According to hybrid DFT (HSE06), Fe₃GaIn₂ in P4/mmm has a highest spin magnetic moment among all atomic sites of 2.876 μB.

Measurements on LiLa2RuO6 (P21/c) find an ordered moment of 2.2 μB (for Ru, give or take 0.2, by neutron diffraction). At the DFT (r2SCAN) level, LiLa₂RuO₆ in C2/m shows a highest spin magnetic moment among all atomic sites of 2.012 μB.

According to hybrid DFT (HSE06), La₄CoNi₃O₁₀ in P1̄ has a highest spin magnetic moment among all atomic sites of 1.709 μB.

According to hybrid DFT (HSE06), LiSc₂OsO₆ in P2₁/c ((001) in-plane biaxial strain of +1.5%) has a highest spin magnetic moment among all atomic sites of 2.201 μB.

According to hybrid DFT (HSE06), BaCoO₂ in Cmme has a highest spin magnetic moment among all atomic sites of 2.608 μB.

At the DFT (PBEsol) level, NiGaSi₂O₆ in R3 (23% unlike-species pairs, R3 ordering) (remark: doubtful: the cell isn't fully relaxed) shows a highest spin magnetic moment among all atomic sites of 1.484 μB and an E − E(R3 order, 100% unlike pairs) of -0.977 meV/atom.

According to DFT (PBEsol), Ti7In4 in R-3m (+0.5% uniaxial strain along [0001]) (remark: doubtful) has a highest spin magnetic moment among all atomic sites of 0.255 μB.

In the lab, unstrained MnO (rhombohedrally distorted rocksalt, antiferromagnetic, Fm-3m) shows an ordered moment of 4.55 μB (for Mn, 7.7 K, neutron powder diffraction). At the DFT-LDA level, MnO (manganese monoxide) in P6₃mc (lattice parameters set to CdO values) shows a highest spin magnetic moment among all atomic sites of 4.120 μB.

According to TASK, RbCrVCl₆ in P3̄1c has a highest spin magnetic moment among all atomic sites of 3.344 μB.

In experiments on unstrained NiMoO4 (C2/m), the ordered moment is 1.62 μB (for Ni, 1.5 K, neutron powder diffraction). According to hybrid DFT (HSE06), alpha-nickel molybdate ((100) in-plane biaxial strain of +2.4%) has a highest spin magnetic moment among all atomic sites of 1.753 μB, a strain energy of 9.132 meV/atom and a mean in-plane stress σ∥ (positive = tensile) of 4.868 GPa.

Experimentally, unstrained CuMnO2 (triclinic, magnetically ordered, P-1) has an ordered moment of 3.05 μB (powder, for Mn, earlier neutron diffraction). According to DFT (PBEsol), CuMnO2 in P-1 (-1% uniaxial strain along [100]) has a highest spin magnetic moment among all atomic sites of 3.466 μB, a strain energy of 0.729 meV/atom and a uniaxial stress (+ tensile, − compressive) of -1.897 GPa.

At the DFT (PBEsol) level, CrRuIrGa in R3m (uniaxial [11̄00] strain of +2%, laterally clamped) shows a highest spin magnetic moment among all atomic sites of 2.196 μB, a strain energy of 7.103 meV/atom and a uniaxial stress (+ tensile, − compressive) of 8.327 GPa.

At the hybrid DFT (HSE06) level, Sr₂RuMnO₆ in P4/mcc shows a highest spin magnetic moment among all atomic sites of 3.250 μB.

At the TM level, ErPtO₂ in R3̄m shows a highest spin magnetic moment among all atomic sites of 2.889 μB.

According to DFT (r2SCAN), UCu₂P₂O₁₀ in C2/m has a highest spin magnetic moment among all atomic sites of 0.715 μB.

According to DFT (r2SCAN), Cs₂MoF₆ in P3̄m1 has a highest spin magnetic moment among all atomic sites of 1.696 μB and a median energy of optical excitations of 12.80 eV.

According to DFT-LDA, Cs₃FeO₄ in I4/mmm has a highest spin magnetic moment among all atomic sites of 2.838 μB.

At the hybrid DFT (HSE06) level, Ta₂VO₆ in P4₂/mnm (remark: not the ground state) shows a highest spin magnetic moment among all atomic sites of 2.342 μB.

According to PBE+U, Gd₂OS₂ in P2₁/c has a highest spin magnetic moment among all atomic sites of 6.860 μB.

According to DFT (PBEsol), Tl₄MoS₄ in P4̄3m (remark: doubtful) has a highest spin magnetic moment among all atomic sites of 0.165 μB.

At the DFT (PBEsol) level, MgV₂O₅ in Cmcm (uniaxially strained by +1.2% along [001]) shows a highest spin magnetic moment among all atomic sites of 0.985 μB, a strain energy of 0.524 meV/atom and a uniaxial stress (+ tensile, − compressive) of 1.255 GPa.

According to DFT (r2SCAN), RbK₂CoF₅ in P4/mbm has a highest spin magnetic moment among all atomic sites of 2.700 μB.

According to DFT (r2SCAN), BaCu₃O₄ in Cmmm (uniaxially strained by +1.5% along [001]) (remark: doubtful) has a highest spin magnetic moment among all atomic sites of 0.525 μB and a strain energy of 0.461 meV/atom.

At the hybrid DFT (HSE06) level, Mg₂MnSe₃ in Imm2 (120° spiral spin structure) shows a highest spin magnetic moment among all atomic sites of 4.457 μB and an energy relative to the ferromagnetically initialized state of -20.47 meV per Mn atom.

At the hybrid DFT (HSE06) level, Ti₃Se₄ in C2/m (uniaxially strained by +1.5% along [001]) (remark: doubtful: the run may have ended in a false, metastable or unconverged electronic or spin state) shows a highest spin magnetic moment among all atomic sites of 0.017 μB.

At the PBE0 level, Cu₂MnSiSSe₃ in Cm (lattice parameters set to Cu₂CdSiSSe₃ values) shows a highest spin magnetic moment among all atomic sites of 4.501 μB.

At the DFT (PBEsol) level, FeCoC in P2/m (spins parallel) shows a highest spin magnetic moment among all atomic sites of 1.282 μB, a DOS near EF (about ±0.4 eV) of 0.981 states/eV per atom and a spin polarization around the Fermi energy of -35.98 %.

At the hybrid DFT (HSE06) level, GaVSe4 in P21212 shows a highest spin magnetic moment among all atomic sites of 1.743 μB.

At the DFT (PBEsol) level, Ce₆IrO₁₂ in R3̄ shows a highest spin magnetic moment among all atomic sites of 0.495 μB.

According to hybrid DFT (HSE06), Hf₂TiCrN₄ in Pmm2 ((100) in-plane biaxial strain of -1.6%) has a highest spin magnetic moment among all atomic sites of 2.831 μB.

At the hybrid DFT (HSE06) level, C₁₄H₂₄N₂NiO₁₅P₄ in C2/c (under 1 GPa) shows a highest spin magnetic moment among all atomic sites of 1.743 μB.

At the CAM-B3LYP level, Mn₂GeCl₆ in C2/m (moments alternating up-down-up-down) shows a highest spin magnetic moment among all atomic sites of 4.537 μB and an energy relative to the ferromagnetically initialized state of -2.413 meV per Mn atom.